First-principles data

Experimentally, C (diamond, Fd-3m) has a band gap of 5.4 eV (300 K). We ran SCC-DFTB+LJ (tight binding) on C [Fmmm] and found that its theoretical electronic band gap is 0.00 eV.
As measured, S2Sn (P63mc) has a band gap of 2.22 eV (4-layer polytype, optical absorption). We ran HSE06@PBE on 4H-S2Sn [P6_3mc] and found that its theoretical electronic band gap is 1.91 eV.
Experimentally, bulk GeRu (B20 cubic, P213) has a band gap of 0.15 eV (ceramic, electrical resistivity). When a (001)-oriented surface of B20 GeRu [P2_13] (t_film = 7.2 Å) is calculated with DFT (PBE), the theoretical electronic band gap is 0.00 eV.
We ran DFT (PBE) on a (100)-oriented surface of AlAs3In2 [I-4m2] (t_film = 8.5 Å) and found that its theoretical electronic band gap is 1.00 eV.
We ran DFT (LDA) on GaRu3 [I4/mmm] and found that its theoretical electronic band gap is 0.00 eV.
When a (100)-oriented slab of HfO2 (around 10 angstroms thick, outermost oxygen swapped out for sulfur) is calculated with HSE06@PBE, the theoretical electronic band gap is 3.06 eV.
Experimentally, RuTe2 (Pa-3) has a band gap of 0.39 eV (single crystal, optical absorption). We ran DFT (PBE) on cubic RuTe2 (remark: doubtful: the gap is so narrow that the bands may be crossed or inverted) and found that its theoretical electronic band gap is 0.09 eV.
We ran DFT (PBE) on the (11-20) surface of HfMoN2 [P-6m2] (8.9 Å film) and found that its theoretical electronic band gap is 0.00 eV.
As measured, Sn3N4 (Fd-3m) has a band gap of 1.6 eV (powder, soft X-ray absorption and emission spectroscopy). We ran HSEsol on β-Sn3N4 [P63/m] and found that its theoretical electronic band gap is 1.30 eV.
We ran DFT (LDA) on a (110)-oriented surface of Bi2Ni3Sn2 [C2/m] (t_film = 7.7 Å) and found that its theoretical electronic band gap is 0.00 eV.
We ran hybrid DFT (HSE06) on a (11-20)-oriented surface of Br2CsK [R-3m] (t_film = 5.0 Å) and found that its theoretical electronic band gap is 5.08 eV.
When Ge3N8Si2Sn [Pm] is calculated with HSEsol, the theoretical electronic band gap is 3.62 eV.
Measurements on bulk N4Si3 (amorphous) find a band gap of 4.8 eV (photoelectron spectroscopy). We ran HSE06@PBE on a (0001)-oriented surface of β-N4Si3 (t_film = 4.4 Å) and found that its theoretical electronic band gap is 2.66 eV.
When the (110) surface of OsRhAl2 [Fm-3m] (12.7 Å film) is calculated with r²SCAN+SOC, the theoretical electronic band gap is 0.00 eV.
We ran DFT (LDA) on a (10-11)-oriented slab of LiNbO3 (around 9 angstroms thick, outermost oxygen swapped out for sulfur) and found that its theoretical electronic band gap is 2.37 eV.
We ran DFT (PBE) on a (010)-oriented surface of Si4TiZr [P2_1/m] (t_film = 5.4 Å) and found that its theoretical electronic band gap is 0.00 eV.
We ran DFT (PBE) on a (010)-oriented surface of SSb2Te2 [C2/m] (t_film = 8.3 Å) (remark: doubtful: the cells may differ in a second way, such as a distortion that only some of them made, so their differences needn't come from the stated change) and found that its theoretical electronic band gap is 1.06 eV.
When a (10-11)-oriented surface of Cu2Th [P6/mmm] (t_film = 10.1 Å) is calculated with DFT (LDA), the theoretical electronic band gap is 0.00 eV.
When a (10-11)-oriented slab of In (around 12 angstroms thick, outermost indium swapped out for antimony) is calculated with PW91, the theoretical electronic band gap is 0.00 eV.
We ran hybrid DFT (HSE06) on antifluorite Cl6K2Re (remark: not the ground state) and found that its theoretical electronic band gap is 2.87 eV.
We ran PBE0 on GeSi5Sn2 [P1] and found that its theoretical electronic band gap is 1.43 eV.
We ran optB88-vdW on a two-dimensional crystal of In2SSe [P3m1] (1 layer thick) and found that its theoretical electronic band gap is 1.53 eV.
When As2LiSn2 [C2/m] is calculated with DFT (PBE), the theoretical electronic band gap is 0.00 eV.
Experiment gives bulk BN (phase not stated) a band gap of 6.0 eV. We ran HSEsol on the (10-10) surface of w-BN [P63mc] (11.0 Å film) and found that its theoretical electronic band gap is 5.21 eV.
Measurements on NbC0.5 (alloy, orthorhombic) find a band gap of 0 eV (a metal, no gap). We ran optB88-vdW on Nb2C [Pnma] and found that its theoretical electronic band gap is 0.00 eV.
We ran DFT (LDA) on a (100)-oriented surface of AlAs2Ga2N [I-4m2] (t_film = 5.6 Å) and found that its theoretical electronic band gap is 0.00 eV.
We ran DFT (r2SCAN) on a (010)-oriented surface of C2Ge3Si3Sn2 [Cm] (t_film = 3.8 Å) and found that its theoretical electronic band gap is 0.95 eV.
When a (0001)-oriented surface of Ge [P6_3/mmc] (t_film = 7.4 Å) is calculated with r²SCAN+SOC, the theoretical electronic band gap is 0.00 eV.
In experiments on bulk SiTi (Pnma), the band gap is 0 eV (metallic, no gap). When a (010)-oriented surface of SiTi [Cmmm] (t_film = 16.5 Å) is calculated with PW91, the theoretical electronic band gap is 0.00 eV.
We ran DFT (PBEsol) on BiSbSnTe4 [R3m] and found that its theoretical electronic band gap is 0.19 eV.
We ran HSE06@PBE on the (11-20) surface of BaSrPI [R3m] (4.6 Å film) and found that its theoretical electronic band gap is 1.98 eV.
When a (11-20)-oriented surface of Al2InN4Y [P3m1] (t_film = 8.5 Å) is calculated with PBE0@PBE, the theoretical electronic band gap is 3.04 eV.